According to DFT (r2SCAN), Sc2C (R-3m, No. 166) has a cell volume per atom of 17.7 Å³ per atom.
At the DFT (r2SCAN) level, Co3Pt (Amm2) shows a cell volume per atom of 12.0 Å³ per atom.
At the DFT (r2SCAN) level, LaThSe2 (R-3m, No. 166) shows a cell volume per atom of 27.2 Å³ per atom.
At the DFT (r2SCAN) level, ScMg7 (P-43m, No. 215) shows a cell volume per atom of 22.8 Å³ per atom.
At the DFT (r2SCAN) level, LiSrAs (P-6m2) shows a cell volume per atom of 23.9 Å³ per atom. Experiment gives LiSrAs (Pnma) a volume of 23.13 Å³/atom (295 K, diffraction).
At the DFT (r2SCAN) level, Cr2Zr2TiO12 (P-1, No. 2) shows a cell volume per atom of 13.1 Å³ per atom.
At the DFT (r2SCAN) level, Mg4Rh6CuAs6 (Im-3m, No. 229) shows a cell volume per atom of 15.8 Å³ per atom.
According to DFT-PBEsol, La5Se2S5 (C2/m) has a cell volume per atom of 26.7 Å³ per atom.
At the r²SCAN+U+rVV10 level, SrO2 (I4/mmm, No. 139) shows a cell volume per atom of 13.7 Å³ per atom. In the lab, it shows a volume of 13.76 Å³/atom (diffraction).
According to r²SCAN+rVV10, PbBi2O4 (C2/m) has a cell volume per atom of 18.0 Å³ per atom.
At the DFT (r2SCAN) level, Y5Ru3 (P4/mmm, No. 123) shows a cell volume per atom of 23.8 Å³ per atom.
At the r²SCAN+rVV10 level, Sc4SbTe3 (I4/mmm, No. 139) shows a cell volume per atom of 25.2 Å³ per atom.
According to DFT (r2SCAN), CrCo6Be5 (Cmmm, No. 65) has a cell volume per atom of 8.9 Å³ per atom.
According to DFT-PBEsol, ordered Ta0.5Nb0.5C (P63/mmc, No. 194) has a cell volume per atom of 10.9 Å³ per atom.
According to DFT-PBEsol, Tl4Hf3O12 (P-1, No. 2) has a cell volume per atom of 13.1 Å³ per atom.
At the r²SCAN+rVV10 level, KMg5InO7 (P2/m, No. 10) shows a cell volume per atom of 10.6 Å³ per atom.
According to r²SCAN+U, MnP2O7 (P-1, No. 2) has a cell volume per atom of 11.8 Å³ per atom.
At the r²SCAN+rVV10 level, Pb2AcBr2F5 (P63/mmc) shows a cell volume per atom of 21.6 Å³ per atom.
According to DFT (r2SCAN), W4O11 (P2/m, No. 10) has a cell volume per atom of 14.1 Å³ per atom.
According to DFT (r2SCAN), LiLa3MgO6 (R-3c) has a cell volume per atom of 13.0 Å³ per atom.
According to r²SCAN+rVV10, HgPd2Te6 (R-3, No. 148) has a cell volume per atom of 25.8 Å³ per atom.
According to DFT (r2SCAN), CsPr3Ru4Ir4Si8 (P4/mmm, No. 123) has a cell volume per atom of 19.3 Å³ per atom.
At the r²SCAN+U level, Ba2Bi2O5 (Pnnm) shows a cell volume per atom of 18.2 Å³ per atom.
At the DFT (r2SCAN) level, Mg15Ti16RuO48 (R3, No. 146) shows a cell volume per atom of 10.2 Å³ per atom.